Ga2SeS [R3m] was studied in PBEsol+D3(BJ), where its mean atomic volume equals 21.8 Å³/atom.

BaCd3O4 [Pm-3m, cubic] was studied in DFT (LDA), where its mean atomic volume equals 14.7 Å³/atom.

Ti2TaRu3 [P4/mmm, tetragonal] was studied in DFT-r2SCAN, where its mean atomic volume equals 14.8 Å³/atom.

Within DFT-PBEsol, antifluorite Li2Se [Fm-3m] is found to have a mean atomic volume of 17.5 Å³/atom. When it is measured, the volume is 18.05 Å³/atom (diffraction).

zinc-blende cadmium monosulfide ((110) in-plane biaxial strain of +0.75%) was studied in DFT (LDA), where its mean atomic volume equals 24.2 Å³/atom. As measured, unstrained CdS (F-43m) has a volume of 24.81 Å³/atom (diffraction).

Within DFT-PBE, Cd4Te3S [P-43m, cubic] is found to have a mean atomic volume of 34.0 Å³/atom.

Within DFT-r2SCAN, rhombohedral elemental antimony [R-3m, rhombohedral] is found to have a mean atomic volume of 31.6 Å³/atom. In experiments on it, the volume is 29.99 Å³/atom (78 K, diffraction).

KMgSb [P4/nmm, tetragonal] was studied in PET-OMAD-S (machine-learned potential), where its mean atomic volume equals 31.1 Å³/atom. In experiments on KMgSb (P4/nmm), the volume is 31.65 Å³/atom (diffraction).

Within DFT-r2SCAN, beta-cristobalite silicon(IV) oxide [I-42d, tetragonal] is found to have a mean atomic volume of 15.0 Å³/atom. Experiment gives SiO2 (P3121) a volume of 12.56 Å³/atom (diffraction).

Within GFN1-xTB (tight binding), Pd [Fm-3m] (at 2 GPa) is found to have a mean atomic volume of 15.6 Å³/atom. Measurements on Pd (Fm-3m) at ambient pressure find a volume of 14.71 Å³/atom (diffraction).

CuAl5 [P2/m, monoclinic] was studied in DFT-PBEsol, where its mean atomic volume equals 15.2 Å³/atom.

Within DFT (LDA), LaCu2 [P6/mmm, hexagonal] (under 2.5 GPa pressure) is found to have a mean atomic volume of 18.6 Å³/atom. In experiments on LaCu2 (P6/mmm) at ambient pressure, the volume is 20.76 Å³/atom (diffraction).